PBE+D3(BJ) gives orthorhombic SrHgPBr (Pmm2, orthorhombic) (+2% [010] uniaxial strain, lateral dimensions fixed) (remark: without LO-TO splitting) a maximum zone-center phonon frequency (no LO-TO splitting) of 331 1/cm.
PET-OMAD-S (machine-learned potential) gives cubic BaTaO3 (Pm-3m, cubic) (biaxially strained by +3% in the (111) plane, cell otherwise fixed) (remark: without LO-TO splitting) a maximum zone-center phonon frequency (no LO-TO splitting) of 485 1/cm.
DFT (PBEsol) predicts that trigonal Al3As2Sb (P3m1, trigonal) ((0001)-plane biaxial strain: +1%) (remark: without LO-TO splitting) has a maximum zone-center phonon frequency (no LO-TO splitting) of 368 1/cm.
MACE-MPA-0 (machine-learned potential) gives BaCaRu2O6 (P4/mmm) (remark: without LO-TO splitting) a maximum zone-center phonon frequency (no LO-TO splitting) of 687 1/cm.
PET-OMat-S (machine-learned potential) gives rock-salt LiBr (Fm-3m) (remark: without LO-TO splitting) a maximum zone-center phonon frequency (no LO-TO splitting) of 144 1/cm. In experiments on LiBr (Fm-3m), the highest zone-centre phonon is 170 cm⁻¹ (film, far-infrared transmission).
DFT (PBEsol) predicts that Fe2P-type Pd2Si (remark: without LO-TO splitting) has a maximum zone-center phonon frequency (no LO-TO splitting) of 367 1/cm.
PBE+D3(BJ) predicts that trigonal Se (-4.5% [1-100] uniaxial strain) (remark: without LO-TO splitting) has a maximum zone-center phonon frequency (no LO-TO splitting) of 202 1/cm. When unstrained Se (chain-structured selenium, P3121) is measured, the highest zone-centre phonon is 236 cm⁻¹ (powder, Raman spectroscopy).
DFT-LDA gives B2 CsCl (P = 0.5 GPa) (remark: without LO-TO splitting) a maximum zone-center phonon frequency (no LO-TO splitting) of 118 1/cm. In the lab, CsCl (Pm-3m) shows a highest zone-centre phonon of 101 cm⁻¹ (film, far-infrared transmission).
DFT (PBEsol) predicts that CrTa (Cmmm) (remark: without LO-TO splitting) has a maximum zone-center phonon frequency (no LO-TO splitting) of 246 1/cm.
DFT (PBE) gives hexagonal In2GaAlO6 (P-6m2, hexagonal) (remark: without LO-TO splitting) a maximum zone-center phonon frequency (no LO-TO splitting) of 694 1/cm.
SevenNet-l3i5 (machine-learned potential) gives hexagonal Sc2InPAs2 (P-6m2, hexagonal) (remark: without LO-TO splitting) a maximum zone-center phonon frequency (no LO-TO splitting) of 370 1/cm.
PET-OMat-S (machine-learned potential) predicts that HfRu2IrO8 (C2/m) (remark: without LO-TO splitting) has a maximum zone-center phonon frequency (no LO-TO splitting) of 727 1/cm.
PET-OMat-S+D3(BJ) (machine-learned potential) gives Sc2AlN3 (I4/mmm) (remark: without LO-TO splitting) a maximum zone-center phonon frequency (no LO-TO splitting) of 731 1/cm.
DFT (PBEsol) predicts that TaNbC2 (P4/mmm) (+1.5% uniaxial strain along [110]) (remark: without LO-TO splitting) has a maximum zone-center phonon frequency (no LO-TO splitting) of 622 1/cm.
DFT (PBE) predicts that trigonal CdHgZn2S4 (P3m1, trigonal) (P = 8 GPa) (remark: without LO-TO splitting) has a maximum zone-center phonon frequency (no LO-TO splitting) of 371 1/cm.
rVV10 gives trigonal HfSTe (P3m1, trigonal) (remark: without LO-TO splitting) a maximum zone-center phonon frequency (no LO-TO splitting) of 269 1/cm.